Task: estimate the HSE06 result for tetragonal Ba2Zr5O9 (No. 123).
Answer: theoretical VBM–CBM gap 0.00 eV

Task: estimate the PBE result for CdTe (I4/m).
Answer: enthalpy of formation -0.37 eV per atom
When CdTe (F-43m) is measured, the formation enthalpy is -102.6 kJ/mol, or -0.5317 eV/atom (298 K).

Q: What does r²SCAN give for monoclinic Gd8Mg5Ni4 (No. 10)?
A: The mass per unit volume is 6.24 g/cm3, the cohesive energy of the solid is 3.64 eV per atom and the total DOS at the Fermi energy is 0.745 per eV per atom.

Q: What does HSE06 give for tetragonal HgIn2SiTe4 (No. 121)?
A: The enthalpy of formation is -0.19 eV per atom.

Q: What does r²SCAN give for tetragonal La2AuTl (No. 123)?
A: The cell volume per atom is 29.1 Å³ per atom.

Task: estimate the HSE06 result for tetragonal Li5NS (No. 109).
Answer: theoretical Eg (direct) 3.16 eV

Task: estimate the r²SCAN result for cubic Ti2RuOs3Ge2 (No. 224).
Answer: enthalpy of formation -0.51 eV per atom

Task: estimate the DD-r2SCANH with spin-orbit coupling result for orthorhombic BaY2MgO5 (No. 71).
Answer: theoretical VBM–CBM gap 5.52 eV

Task: estimate the r2SCAN+rVV10 result for rock-salt gadolinium monobismuthide.
Answer: total magnetic moment per atom 0.00 μB per atom

Task: estimate the r2SCAN+rVV10 result for orthorhombic TlLaHf2S6 (No. 26) (remark: without LO-TO splitting).
Answer: ω_max(Γ) 427 1/cm

Task: estimate the r²SCAN result for U2BN (P21/m) (no spin).
Answer: enthalpy of formation -0.73 eV per atom

Q: What does r2SCAN+rVV10 give for K3Mo6Te6F (P-6m2)?
A: The K0 is 24 GPa.

Task: estimate the r2SCAN+rVV10 result for tetragonal Hg4MnTe5 (No. 82).
Answer: enthalpy of formation -0.23 eV per atom

Q: What does r2SCAN+U give for orthorhombic CrVO3F (No. 38)?
A: The largest site-resolved magnetic moment is 2.39 μB, the saturation magnetic polarisation Js is 0.75 T and the E(lowest non-FM order) − E(FM) is 18 meV per magnetic atom.

Task: estimate the HSE06 result for orthorhombic CsHBrCl (No. 46).
Answer: theoretical Eg (direct) 5.86 eV

Task: estimate the r2SCAN+rVV10 result for cubic thallous chloride (No. 198).
Answer: theoretical Eg (direct) 3.14 eV
When TlCl (Pm-3m) is measured, the smallest direct gap is 3.42 eV.

Q: What does PBE give for orthorhombic TiWB2 (No. 38)?
A: The shear modulus G is 226 GPa and the tensile modulus is 534 GPa.

Q: What does r2SCAN+rVV10 give for CsLu3O5 (P-6m2)?
A: The enthalpy of formation is -3.40 eV per atom.

Task: estimate the r²SCAN result for δ-aluminum oxide hydroxide (No. 31).
Answer: shear modulus G 147 GPa and tensile modulus 343 GPa
Experimentally, it has a shear modulus of 145.2 GPa (single crystal, Brillouin scattering).

Task: estimate the r²SCAN result for monoclinic UCo2Ge2 (No. 12).
Answer: total magnetic moment per atom 0.00 μB per atom

Q: What does PBE give for hexagonal CsVBr3 (No. 194)?
A: The theoretical Eg (direct) is 1.47 eV.

Task: estimate the r²SCAN result for monoclinic KCd3InO5 (No. 10).
Answer: enthalpy of formation -1.46 eV per atom

Q: What does r²SCAN give for trigonal tetracobalt nitride (No. 164)?
A: The total magnetic moment per atom is 0.00 μB per atom.

Task: estimate the HSE06 result for As4S (C2/c).
Answer: theoretical VBM–CBM gap 0.44 eV

Q: What does r²SCAN give for orthorhombic Ta5WSe3 (No. 59)?
A: The cell volume per atom is 19.4 Å³ per atom.

Task: estimate the r²SCAN result for HgCdP4N8 (P-4).
Answer: enthalpy of formation -0.35 eV per atom

Task: estimate the r²SCAN result for trigonal BeB2N2 (No. 156).
Answer: mass per unit volume 3.01 g/cm3, decomposition energy (negative if stable) 491 meV atom⁻¹ and cohesive energy of the solid 5.81 eV per atom

Task: estimate the r²SCAN result for triclinic Ba11Gd4O17 (No. 2).
Answer: enthalpy of formation -2.99 eV per atom

Task: estimate the r2SCAN+U result for monoclinic CdMnOF2 (No. 9).
Answer: total magnetic moment per atom 0.00 μB per atom

Q: What does PBE give for cubic Pd2AuHg (No. 225)?
A: The mass per unit volume is 14.64 g/cm3, the decomposition energy (negative if stable) is -29 meV atom⁻¹, the cohesive energy of the solid is 2.83 eV per atom and the total DOS at the Fermi energy is 0.33 per eV per atom.

Task: estimate the r²SCAN result for V4Zn2O (P4/mmm).
Answer: total magnetic moment per atom 0.00 μB per atom

Q: What does PBE give for YCoIrGa2 (P4/nmm)?
A: The mass per unit volume is 9.19 g/cm3, the decomposition energy (negative if stable) is 66 meV atom⁻¹, the cohesive energy of the solid is 4.91 eV per atom and the total DOS at the Fermi energy is 0.45 per eV per atom.